Calculations on Na2Li2SnO4 [Cmcm] with r2SCAN meta-GGA yield a ρ of 3.57 g/cm3, an energy relative to the most stable decomposition products of 109 meV atom⁻¹ and an E_coh of 4.05 eV/atom. With GGA-PBEsol, we obtain for CePt2Si2 [P4/nmm] a magnetic moment per atom of 0.0 μ_B/atom. Calculations on Ni6Ge2Si [P-62m] (no spin) with r2SCAN meta-GGA yield a ΔEf of -0.4 eV/atom. Calculations on ScRh2Al3 [P4/mmm] with r2SCAN meta-GGA yield a ρ of 6.08 g/cm3, an energy relative to the most stable decomposition products of 99 meV atom⁻¹, an E_coh of 5.18 eV/atom and a density of states at the Fermi level of 0.48 per eV per atom. Calculations on Ce2Co3Ge5 [Ibam] with r2SCAN meta-GGA yield a V/N of 17 Å³/atom. Calculations on AcPaO4 [R-3m] with r2SCANh yield a ΔEf of -4.0 eV/atom. With r2SCAN+U, we obtain for K2Mn3V2O9 [P-3m1] a ρ of 3.45 g/cm3 and an energy relative to the most stable decomposition products of 95 meV atom⁻¹. Measurements on SrO (Fm-3m) find a volume of 17.01 Å³/atom (diffraction). With r2SCAN+rVV10, we obtain for rock salt SrO a V/N of 17 Å³/atom. Calculations on anatase-type SnO2 [I4_1/amd] with HSE06 hybrid DFT yield a magnetic moment per atom of 0.0 μ_B/atom. Calculations on CaZnSn [P6_3mc] with r2SCAN meta-GGA yield a magnetic moment per atom of 0.0 μ_B/atom. Calculations on SrNi5Si2P [Cmcm] with r2SCAN meta-GGA yield a ρ of 6.27 g/cm3, an E_coh of 4.85 eV/atom and a density of states at the Fermi level of 0.41 per eV per atom. With r2SCAN+rVV10, we obtain for CuAuIn2Te4 [P-42m] a modulus of rigidity of 13 GPa and an E of 33 GPa.